DFT results

When CsLiO (Cmcm) is calculated with PBEsol, the mean atomic volume is 25 Å³/atom.
We ran PBE on cubic ordered Rb$_{0.75}$Cs$_{0.25}$Cl$_{0.75}$I$_{0.25}$ (Pm$\bar{3}$m) (uniaxially strained by +1% along [110]) and found that its mean atomic volume is 44 Å³/atom.
We ran PET-MAD-S 1.6 (machine-learned potential) on zinc-blende cadmium sulfide and found that its mean atomic volume is 25 Å³/atom. When it is measured, the volume is 24.81 Å³/atom (diffraction).
When NbTiMoN3 (Amm2) is calculated with LDA, the mean atomic volume is 10 Å³/atom.
When YSc2Ga3N6 (P3m1) (at 9 GPa) is calculated with PBEsol, the mean atomic volume is 10 Å³/atom.
When rhombohedral ordered Ga$_{0.2}$Al$_{0.8}$P$_{0.8}$As$_{0.2}$ (R3m) is calculated with r2SCAN, the mean atomic volume is 21 Å³/atom.
We ran PET-OMat-S (machine-learned potential) on monoclinic Al$_2$TaSbO$_8$ (Cm) and found that its mean atomic volume is 12 Å³/atom.
We ran r2SCAN on cubic ordered Al$_{0.75}$Ga$_{0.25}$As (P$\bar{4}$3m) (-0.75% (111) biaxial strain) and found that its mean atomic volume is 23 Å³/atom.
We ran PET-OMAD-S (machine-learned potential) on B11 ZrAg (P4/nmm) (-0.5% (100) biaxial strain) and found that its mean atomic volume is 19 Å³/atom. In the lab, unstrained ZrAg (P4/nmm) shows a volume of 19.85 Å³/atom (diffraction).
We ran PBEsol on Li2La2Ti3O10 (I4/mmm) (at 16 GPa) and found that its mean atomic volume is 10 Å³/atom.
When trigonal ordered AlAs$_{0.5}$Sb$_{0.5}$ (P3m1) is calculated with PET-OMat-S (machine-learned potential), the mean atomic volume is 27 Å³/atom.
We ran LDA on Cd4Se3Te (P3m1) (+1.2% biaxial strain in the (0001) plane) and found that its mean atomic volume is 29 Å³/atom.
We ran PET-OMat-S (machine-learned potential) on LaFe3B4O12 (R32) (remark: not the ground state) and found that its mean atomic volume is 11 Å³/atom. Measurements on LaFe3B4O12 (R32) find a volume of 10.09 Å³/atom (diffraction).
We ran MACE-MPA-0 (machine-learned potential) on hexagonal Fe-Co compound FeCo$_3$ (P$\bar{6}$m2) and found that its mean atomic volume is 11 Å³/atom.
When orthorhombic ordered Hf$_{0.25}$Zr$_{0.25}$Ti$_{0.5}$O$_2$ (C222) (uniaxially strained by +1.5% along [010]) is calculated with PBE, the mean atomic volume is 13 Å³/atom.
When orthorhombic bismuth tantalate (Cmmm) is calculated with PBEsol, the mean atomic volume is 14 Å³/atom. When BiTaO4 (Pnna) is measured, the volume is 13.72 Å³/atom (diffraction).